Calculated properties

According to HSE06@PBE, SrMg2Sb2 (space group P-3m1) (+2% biaxial strain in the (0001) plane, other dimensions held) has a calculated minimum direct energy gap of 1.852 eV.
According to HSE06@PBE, trigonal BeZn2S2Se (space group P3m1) ((0001) biaxial strain, ε = -1.5%) has a calculated minimum direct energy gap of 3.075 eV.
According to HSE06@PBE, cubic Cs2GeCl6 (space group Fm-3m) has a calculated minimum direct energy gap of 3.511 eV.
At the HSE06@PBE level, cubic AlAs (uniaxially strained by +1% along [111]) shows a calculated minimum direct energy gap of 2.714 eV. In experiments on unstrained AlAs (zincblende, F-43m), the smallest direct gap is 3.03 eV (300 K, excitonic gap, high impurity content, photoluminescence).
At the GW (G0W0@LDA) level, 3C-SiC ([001] axis strained by -3%, remaining dimensions unchanged) shows a calculated minimum direct energy gap of 5.694 eV. Experimentally, unstrained SiC (3C, F-43m) has a smallest direct gap of 6.0 eV (298 K).
At the hybrid DFT (HSE06) level, rhombohedral NaInSe2 (space group R-3m) shows a calculated minimum direct energy gap of 2.182 eV.
At the DFT-PBEsol level, cubic Cu3NbSe4 (space group P-43m) (at the lattice parameters of Cu3NbS4) shows a calculated minimum direct energy gap of 1.651 eV. Measurements on unstrained Cu3NbSe4 (P-43m) find a smallest direct gap of 2.45 eV (powder, optical absorption).
According to DFT-PBE, trigonal MgZn2O3 (space group P3m1) ([0001] axis strained by +1.5%, remaining dimensions unchanged) has a calculated minimum direct energy gap of 1.274 eV. As measured, MgZn2O3 (alloy, P63mc) has a band gap of 3.99 eV (film, optical transmission).
At the GW (G0W0@PBE) level, tetragonal Bi2O2Se (space group I4/mmm) ((001) biaxial strain, ε = +1.5%) shows a calculated minimum direct energy gap of 1.824 eV.
According to GLLB-SC, tetragonal Cd2SSe (space group P-4m2) (uniaxially strained by +1% along [001]) has a calculated minimum direct energy gap of 1.788 eV.
According to DFT-PBE, trigonal AlBNP (space group P3m1) (uniaxially strained by -1% along [11-20]) has a calculated minimum direct energy gap of 1.252 eV.
At the GFN1-xTB (tight binding) level, tetragonal SnSi7 (space group P-4m2) (at the lattice parameters of GeSi7) (remark: doubtful: the gap is so narrow that the bands may be crossed or inverted) shows a calculated minimum direct energy gap of 0.352 eV.
According to hybrid DFT (HSE06), trigonal ScAlN2 (space group P3m1) has a calculated minimum direct energy gap of 4.650 eV.
At the DFT-PBE level, cubic CsO4Cl (space group F-43m) shows a calculated minimum direct energy gap of 5.324 eV.
According to revPBE, nitratine (NaNO3) has a calculated minimum direct energy gap of 3.100 eV.
According to HSE06@PBE, cubic Li2PtCl6 (space group Fm-3m) has a calculated minimum direct energy gap of 2.920 eV.